DFT results

Within DFT (PBEsol), delafossite CuLaO<sub>2</sub> in R-3m ((0001)-plane biaxial strain: -2.4%) (remark: without LO-TO splitting) is found to have a top optical phonon of 653 cm-1. Measurements on unstrained CuLaO2 (3-layer polytype, R-3m) find a highest zone-centre phonon of 652 cm⁻¹ (powder, Raman).
alpha-InCuSe<sub>2</sub> ([110] axis strained uniaxially by -1.6%) was studied in DFT (r2SCAN), where its lattice constant a equals 5.757 Å, its lattice constant c equals 11.79 Å, its density equals 5.716 g/cm³, its mean distance to the nearest neighbour equals 2.466 Å, its shortest distance from Cu to its first shell of neighbours equals 2.416 Å and its longest distance from Cu to its first shell of neighbours equals 2.419 Å. In the lab, unstrained InCuSe2 (chalcopyrite, I-42d) shows a = 5.782, c = 11.564 Å and a density of 5.77 g/cm³.
Within HSE06+BSE, 3R-AlCuO<sub>2</sub> (uniaxial strain ∥ [0001]: +2%, transverse dimensions constant) is found to have a binding energy of the lowest direct exciton of 0.761 eV, an energy of the lowest bright exciton of 3.585 eV and a refractive index at 589 nm with excitons of 2.470.
Within evGW0@r²SCAN, chalcopyrite ZnGeAs<sub>2</sub> in I-42d is found to have a calculated smallest direct gap of 1.219 eV. In experiments on it, the band gap is 1.15 eV (chalcopyrite, 300 K).
Bi<sub>3</sub>AlGa<sub>2</sub> in Pmm2 (cell parameters taken from Ga<sub>2</sub>AlSb<sub>3</sub>) was studied in hybrid DFT (HSE06), where its calculated band gap equals 0.0 eV.
TaTlCsSI<sub>5</sub> in Imm2 was studied in rMS-RPBEl (remark: doubtful: it relaxed to a cell whose proportions differ from the given one's by over 8%), where its volume equals 54 Å³/atom.
Within DFT (r2SCAN), Y3GaO in Pm-3m is found to have a volume of 21 Å³/atom.
TiZrS<sub>4</sub> in P-3m1 ((0001)-plane biaxial strain: -0.75%) was studied in r²SCAN+D3(BJ), where its volume equals 21 Å³/atom.
V<sub>2</sub>CuO<sub>6</sub> in P-1 ([001] axis strained uniaxially by +1%) was studied in MACE-MPA-0+D3(BJ) (machine-learned potential), where its volume equals 12 Å³/atom.
Within hybrid DFT (HSE06), M-TaYO<sub>4</sub> is found to have a volume of 12 Å³/atom. When TaYO4 (P2/c) is measured, the volume is 12.21 Å³/atom (diffraction).
Cd<sub>2</sub>Zn<sub>3</sub>S<sub>2</sub>Te<sub>3</sub> in Cm was studied in PET-MAD-S 1.6 (machine-learned potential), where its shear modulus (Hill average) equals 21.32 GPa, its Young's modulus (Hill average) equals 56.04 GPa, its highest zone-centre vibration of the computed cell equals 293.9 cm⁻¹, its energy of mixing from Cd5S2Te3 and Zn5S2Te3 in the Imm2 structure equals 3.714 meV/atom, its Poisson's ratio (Hill average) equals 0.314 and its longitudinal speed of sound in a polycrystal equals 3.841 km/s.
Within DFT (PBEsol), Fe2Si in P-3m1 is found to have a lattice constant a of 3.883 Å, a lattice constant c of 4.776 Å, a density of 7.443 g/cm³, a mean distance to the nearest neighbour of 2.358 Å, a shortest distance from Si to its first shell of neighbours of 2.344 Å and a longest distance from Si to its first shell of neighbours of 2.401 Å. Experimentally, it has a = 4.052 Å (hexagonal). Experimentally, Fe2Si (phase not stated) has a density of 7 g/cm³.